W2GaC (space group R3m) / SevenNet-0 (machine-learned potential) / atomic volume 13.4 A^3/atom
Zn2STe (space group P3m1), biaxially strained by -2.4% in the (11-20) plane / hybrid DFT (HSE06) / atomic volume 23.7 A^3/atom
Au4In3GaO8 (space group P-3m1) / DFT (PBEsol) / bulk modulus 141 GPa
B6Si (space group R-3m) / HISS (remark: doubtful) / computed bandgap energy 0.42 eV; vs experiment: B6Si (Pnnm): band gap = 0.5 eV (approximate)
Cd2HgMgSe4 (space group Pmm2) / GW (G0W0 from PBEsol) / computed bandgap energy 1.13 eV
InGa2AlP4 (space group P-4m2) / hybrid DFT (HSE06) / computed bandgap energy 2.17 eV
InGa2BAs4 (space group R3m), -1.6% biaxial strain in the (0001) plane / DFT (r2SCAN) / lowest Γ-point phonon frequency excluding acoustic modes (imaginary reported as negative) 42.01 1/cm
NaCl (space group P6_3/mmc) / DFT (r2SCAN) / atomic volume 26.9 A^3/atom; vs experiment: NaCl (Fm-3m): volume = 22.19 Å³/atom (diffraction)